Computed values

SnCdO2 (#11)
functional: PBE+D3(BJ)
avg. NN distance at the Cd site (4 neighbors): 2.315 angstrom

LiSbCr4O8 (#44)
functional: SevenNet-0 (machine-learned potential)
remark: doubtful
softest optical mode frequency at q = 0 (negative if unstable): 125.2 cm^-1

omega-phase titanium, uniaxial strain ∥ [11-20]: +1%, transverse dimensions constant
functional: GFN1-xTB (tight binding)
softest optical mode frequency at q = 0 (negative if unstable): -37.64 cm^-1

MgZn2O3 (#156), (0001) plane strained biaxially by +3%
functional: PBE
m_e*: 0.21 m_0

Hf2ZrNbN4 (P3m1), at 5 GPa
functional: PBEsol
volume per atom: 11.4 Å³ per atom

PdBi2 (#58)
functional: PBEsol
ρ: 11.14 g/cm3
nearest-neighbor distance averaged over all atoms: 2.732 angstrom
length of lattice vector a: 5.507 angstrom
cell length b: 6.866 angstrom
lattice parameter c: 4.135 angstrom
avg. NN distance at the Pd site (6 neighbors): 2.755 angstrom
observed: PdBi2 (α, C2/m): density = 11.65 g/cm³ (X-ray density)

AuIn4 (#68), (001) plane strained biaxially by -1.5%
functional: MACE-MPA-0 (machine-learned potential)
strain energy per atom: 1.645 meV/atom
mean in-plane stress σ_∥ (positive = tensile): -0.687 GPa

Co3Ge2 (#187), +1.5% axial strain in the [0001] direction
functional: optB88-vdW
density of states N(E) averaged over approximately E_F ± 0.2 eV: 0.931 states/eV per atom
spin polarization near the Fermi level: -29.61 %
max. atomic spin moment m_s: 0.722 μB

rutile germanium(IV) oxide, Pnnm starting model
functional: PBE
remark: doubtful
calculated direct gap E_g,dir: 1.361 eV
observed: band gap = 4.68 eV (rutile, 10 K, optical absorption)

WMo (Pmm2), -2.4% uniaxial strain along [010]
functional: PET-OMAD-S (machine-learned potential)
volume per atom: 15.4 Å³ per atom

LiAlSe2 (lithium aluminum diselenide) (#33)
functional: LDA
reciprocal of the direction-averaged inverse hole effective mass: 0.567 m_0

4H-SnS2 (P63mc)
functional: HSEsol
calculated bandgap energy: 1.86 eV
observed: band gap = 2.22 eV (4-layer polytype, optical absorption)

La2RuAlO6 (#148), uniaxial strain ∥ [0001]: -1.5%, transverse dimensions constant
functional: PBEsol
nearest-neighbor distance averaged over all atoms: 2.005 angstrom
minimum first-shell distance around O: 1.886 angstrom
longest center-to-vertex distance in the O coordination polyhedron: 2.024 angstrom

rock-salt HfN (Fm-3m)
functional: PBEsol
volume per atom: 11.4 Å³ per atom
observed: volume = 11.53 Å³/atom (diffraction)

Cu6Al5 (C2/c)
functional: EAM (force field)
volume per atom: 14.4 Å³ per atom

RbLiTa2O6 (#225), at 2.5 GPa
functional: GLLB-SC
calculated direct gap E_g,dir: 4.523 eV

cubic SrTiO3 (Pm-3m)
functional: PBE
remark: doubtful
reciprocal of the direction-averaged inverse hole effective mass: 1.181 m_0

Ge3Si3N8 (Pm)
functional: PBE
m_e*: 0.36 m_0

TaNbNi2Al4 (#8), at 5 GPa
functional: LAK
density of states N(E) averaged over approximately E_F ± 0.2 eV: 0.704 states/eV per atom

Ba2TiPbO6 (P4/mmm)
functional: r2SCAN
heat of formation: -2.63 eV/atom

HfTi2NiSi4 (#6), -0.5% axial strain in the [001] direction
functional: PBEsol
density of states N(E) averaged over approximately E_F ± 0.2 eV: 0.515 states/eV per atom
strain energy per atom: 0.014 meV/atom
uniaxial tensile stress (negative in compression): -0.206 GPa

HfSi5N8 (I-4)
functional: GLLB-SC
m_e*: 0.43 m_0

SrLa2Hf3O9 (#164), lattice fixed to that of SrLa2Ti3O9
functional: PBEsol
nearest-neighbor distance averaged over all atoms: 2.104 angstrom
avg. NN distance at the Hf site (6 neighbors): 1.953 angstrom

TiSe2 (titanium(IV) selenide), 2D form
functional: r2SCAN
remark: doubtful
density of states N(E) averaged over approximately E_F ± 0.2 eV: 0.178 states/eV per atom